DFT results

Compound  Space group  Case  Method  Remark  Result  observed
SrPd  R-3m  -  vdW-DF3-opt2  -  DOS near EF (about ±0.2 eV) 0.818 states/eV per atom  -
MgYSn2  P4/mmm  -  DFT (PBEsol)  -  DOS near EF (about ±0.2 eV) 0.468 states/eV per atom; mean Fermi speed 6.899 10⁵ m/s; Hill shear modulus 26.37 GPa; Hill-averaged Young's modulus 69.20 GPa; second-order elastic constant C11 81.29 GPa; second-order elastic constant C12 52.25 GPa  -
LaNb2Al4  I4/mmm  -  optB88-vdW  -  ΔEf -0.37 eV atom⁻¹  -
SrIrSn  P4/nmm  -  SevenNet-l3i5 (machine-learned potential)  -  lowest zone-centre optic mode frequency (negative when imaginary) -26.76 cm^-1  -
Nb2TaTiSi2  Immm  -  OFR2  doubtful: it includes the strain energy of another functional's geometry  NbTiSi–NbTaSi mixing energy (I4/mmm endmembers as reference) -11.90 meV atom⁻¹  -
FrLiCuPo2  I-4m2  -  r2SCAN meta-GGA  -  DOS near EF (about ±0.4 eV) 0.512 states/eV per atom; highest Γ-point phonon frequency of the simulation cell 339.0 cm^-1  -
ordered Sn0.25Ge0.125Si0.625  P3m1  -  HSE06 hybrid DFT  -  volume 23.8 Å³/atom  -
BaPdZnGa  Cm  -  HSE06 hybrid DFT  -  DOS near EF (about ±0.4 eV) 0.493 states/eV per atom  -
Co5Al4Pb  P4/mmm  -  MACE-MPA-0 (machine-learned potential)  doubtful: the cell is unstable against strain in DFT  second-order elastic constant C11 252.7 GPa; second-order elastic constant C12 107.3 GPa; second-order elastic constant C13 89.96 GPa; second-order elastic constant C33 184.9 GPa; second-order elastic constant C44 -109.5 GPa  -
KTlS  P3m1  -  DFT (PBEsol)  -  ε(0) 9.9  -
MnRhCoSi  F-43m  -  PBEsol+SOC  -  computed band gap 0.00 eV  -
stannite Cu2CdSiTe4  I-42m  -3% uniaxial strain along [100]  r2SCAN meta-GGA  -  E_strained − E_unstrained 3.234 meV atom⁻¹; uniaxial stress (tension positive) -1.197 GPa  -
Al3BP3Sb  Pmm2  on the lattice of Al3BP3As  AM05  -  DOS near EF (about ±0.4 eV) 0.098 states/eV per atom  -
MoTiSiGe3  C2  -0.75% biaxial strain in the (010) plane  DFT (PBEsol)  without LO-TO splitting  highest phonon wavenumber at q = 0 (without LO–TO splitting) 361 cm^-1  -
BNbO4  F-43m  -  MACE-MPA-0 (machine-learned potential)  -  volume 18.6 Å³/atom  BNbO4 (I41/amd): volume 8.81 Å³/atom (diffraction)
Pd4Ge  Cmmm  -  HSE06 hybrid DFT  -  computed band gap 0.00 eV  -
V5Si  Cmmm  -  HISS  -  computed band gap 0.00 eV  -
RuZnGa2  P4/mmm  -  PET-OMAD-S (machine-learned potential)  doubtful: it relaxed to a cell whose proportions differ from the given one's by over 8%  lowest zone-centre optic mode frequency (negative when imaginary) 122.4 cm^-1  -
Si4CGe3  Amm2  at 3 GPa  AM05  -  computed band gap 0.00 eV  -
ScNaTe2  R3m  -  HSE06 hybrid DFT  -  computed band gap 1.61 eV  ScNaTe2 (R-3m): band gap 1.2 eV (powder, optical absorption)
FrYSe2  R-3m  +1.6% uniaxial strain along [11-20]  HSE06 hybrid DFT  -  computed Eg^dir 3.019 eV; E_strained − E_unstrained 1.419 meV atom⁻¹; uniaxial stress (tension positive) 0.846 GPa  -
ordered Cd0.5Zn0.5Se0.25Te0.75  P3m1  -  PET-OMat-S (machine-learned potential)  -  bulk modulus K 39 GPa  -
YVO4  I41/amd  -  DFT (PBEsol)  -  ΔEf -3.12 eV atom⁻¹  -
LaPdGa2Al4  P4/mmm  -  HSE06 hybrid DFT  -  bulk modulus K 94 GPa  -